Simulation summary

- WMoC (P21212), (010) surface, 7.8 Å film: vdW-DF-cx (remark: doubtful: it includes the strain energy of another functional's geometry) specific surface energy 3.91 J/m²
- Cu3Sn (P63/mmc), (0001) surface, 6.5 Å film: MACE-MPA-0 (machine-learned potential) specific surface energy 0.82 J/m²
- Li2Ga2Se3S (Cm): SevenNet-l3i5 (machine-learned potential) average volume per atom 23.2 A^3/atom
- MnPtSb (F-43m), neutral Sb-on-Mn antisite, 24-atom cell: DFT (PBE) mean outward displacement of first-shell atoms from the defect site 0.040 Å, maximum change in position of a host atom 0.097 Å
- Li2PtH4 (I4/mmm), neutral V_H center, 28-atom cell: DFT (PBEsol) total spin moment m_s of the cell 0.938 μB, highest spin magnetic moment among all atomic sites 0.285 μB
- Ni4As3Se5 (R3), Al_Ni center (next to 3 As and 3 Se), 1 in 8: DFT (PBE) (remark: doubtful: it includes the strain energy of another functional's geometry) substitution energy E_sub -0.28 eV
- ordered Sc0.5In0.5N (Pmmn): DFT (PBEsol) bulk modulus K 194 GPa
- zinc-blende aluminium arsenide (F-43m), neutral Al_i center, 54-atom cell: r2SCAN0 computed maximum bandgap in the neighbourhood of the Fermi energy 1.106 eV, computed electronic gap between occupied and empty levels 0.844 eV, highest spin magnetic moment among all atomic sites 0.026 μB [lab value: undoped AlAs (F-43m): band gap = 2.16 eV (approximate)]
- Cd6Zn3HgSe2Te8 (C2): r2SCAN meta-GGA mean Hg–neighbor distance (4 nearest neighbors) 2.834 Å, mean Zn–neighbor distance (4 nearest neighbors) 2.665 Å
- LaAu(010) surface (Cmcm), 5.7 Å film: vdW-DF specific surface energy 0.92 J/m²
- Ru2Co2Pt3Ge2Si2 (P3m1): MACE-MPA-0 (machine-learned potential) average volume per atom 14.9 A^3/atom
- TaW (Cmmm), Mo_W center, 6.25% Mo: DFT (PBE) density of states N(E) averaged over approximately E_F ± 0.4 eV 0.725 states/eV per atom
- delta-TiH2 (Fm-3m), (110) surface, 7.7 Å film: WC density of states N(E) averaged over approximately E_F ± 0.2 eV 0.493 states/eV per atom
- PdNi(10-10) surface (R-3m), 4.6 Å film: PW91 (remark: doubtful: it includes the strain energy of another functional's geometry) specific surface energy 1.80 J/m²
- NiPtPdAu (Cm): DFT (PBEsol) (remark: doubtful: it includes the strain energy of another functional's geometry) energy of mixing ΔE_mix (reference states: Pt2PdAu and Ni2PdAu, both in space group Pmm2) -18.97 meV atom⁻¹
- In2AlP2As (P3m1): DFT (PBE) average volume per atom 25.3 A^3/atom
- L11 PtPd(11-20) surface (R-3m), 8.4 Å film: DFT-LDA (remark: doubtful: it includes the strain energy of another functional's geometry) specific surface energy 2.61 J/m²
- ordered In0.5Ga0.5N (P-4m2), neutral Ga_i center, 32-atom cell, from the pure elements: MACE-MPA-0 (machine-learned potential) energy of formation 3.80 eV
- LiCuHBr(11-20) surface (R3m), 5.6 Å film: DFT (PBE) specific surface energy 0.09 J/m²
- cubic strontium difluoride: r2SCAN meta-GGA average volume per atom 16.2 A^3/atom [lab value: volume = 15.54 Å³/atom (diffraction)]
- SnS2, neutral S-on-Sn antisite in a sheet, 36-atom cell, Sn-rich: PBE+D3 (remark: doubtful: it includes the strain energy of another functional's geometry) energy of formation 2.82 eV
- Hf2CN (R-3m), neutral V_C center, 28-atom cell: DFT (PBEsol) density of states N(E) averaged over approximately E_F ± 0.4 eV 0.246 states/eV per atom
- cubic disilver oxide, neutral V_O center, 48-atom cell, O-rich: vdW-DF-cx (remark: doubtful: it includes the strain energy of another functional's geometry) energy of formation -0.11 eV
- WGeSi (I4mm): revPBE computed E_g 0.00 eV
- NbS2 (P63/mmc), sheet, 1 layer: DFT (PBEsol) work function Φ 6.11 eV
- LiSbSn2O6 (R3), neutral Li_Sn center (site 1 of 2), 30-atom cell: DFT (PBE) mean outward displacement of first-shell atoms from the defect site 0.199 Å, maximum change in position of a host atom 0.844 Å
- AgAuSSe (R3m): PET-OMat-S (machine-learned potential) (remark: without LO-TO splitting) highest Γ-point phonon frequency 254 cm^-1
- ZnNi2O4 (I41/a), Li substituting for Zn, 1 in 4: DFT (PBEsol) length of lattice vector a 5.774 Å, lattice constant c 8.059 Å, ⟨d⟩ from the doped site to its 4 NNs 1.972 Å, volumetric strain based on volume per atom -1.023 %
- Ti4MoWNi2Si8 (Cm): DFT (PBEsol) E_f -0.52 eV per atom
- Cd5S2Se2Te (Imm2), (100) surface, 4.3 Å film: r2SCAN meta-GGA conduction band minimum below the vacuum level 3.56 eV
- Mg8Te3SSe4 (R-3m): DFT (PBEsol) E_f -1.08 eV per atom
- In2Ga2As3N (Fmm2): DFT (PBE) energy of mixing ΔE_mix (reference states: InGaN2 and InGaAs2, both in space group P-4m2) 93.22 meV atom⁻¹